Computed values

According to r2SCAN+rVV10, Th2MgC2Cl2 [R-3m] has a V/N of 21.4 Å3/atom.
At the r2SCAN+rVV10 level, lithium superoxide (LiO2) [R-3m] shows a V/N of 8.9 Å3/atom. Experiment gives LiO2 (Fm-3m) a volume of 8.59 Å³/atom (diffraction).